First-principles data

fcc Pd, -2% (001) biaxial strain; GFN1-xTB (tight binding); volume 15.8 Å³/atom; vs lab value: unstrained Pd (Fm-3m): volume 14.71 Å³/atom (diffraction)
tetragonal NiCuAl in #107, -2% (100) biaxial strain; GGA-PBE; volume 12.2 Å³/atom
trigonal Ga$_{2}$TeSe in #164, -0.75% [1$\bar{1}$00] uniaxial strain; MACE-MPA-0+D3(BJ) (machine-learned potential); volume 26.9 Å³/atom
orthorhombic Ca$_{2}$OsO$_{4}$ in #64; GGA-PBEsol (remark: doubtful); volume 12.4 Å³/atom
tetragonal TeMoO$_{6}$ in #123, under an applied pressure of 6 GPa; GGA-PBEsol; volume 13.3 Å³/atom
hexagonal-diamond Ge in P63/mmc; r²SCAN; volume 22.9 Å³/atom; vs lab value: Ge (Fd-3m): volume 22.64 Å³/atom (298 K, diffraction)
tetragonal YbNi$_{2}$SiGe in #107; PET-OMat-S (machine-learned potential); volume 15.2 Å³/atom
monoclinic CoPd$_{4}$C in #14; GGA-PBE; volume 13.4 Å³/atom
tetragonal Sc$_{3}$In$_{2}$N$_{5}$ in #139; GGA-PBE; volume 12.2 Å³/atom
tetragonal BAlN$_{2}$ in #115, -1.5% (001) biaxial strain; PBE+D3(BJ); volume 7.9 Å³/atom
monoclinic NaCrSi$_{2}$O$_{6}$ in #15; PBE+U; volume 11.0 Å³/atom; vs lab value: volume 10.50 Å³/atom (297 K, diffraction)
rhombohedral Ba$_{2}$STe in #166; PBEsol+D3; volume 35.9 Å³/atom
Bi2CS in Cm; GGA-PBE; volume 21.9 Å³/atom
tetragonal KLaTi$_{2}$O$_{6}$ in #121, +0.8% (001) biaxial strain; GGA-PBE; volume 12.3 Å³/atom
trigonal Ga$_{3}$Al$_{5}$As$_{8}$ in #156, +1.2% (11$\bar{2}$0) biaxial strain; GFN1-xTB (tight binding); volume 22.9 Å³/atom
orthorhombic InAuO in #67, under an applied pressure of 12 GPa; LAK; volume 17.9 Å³/atom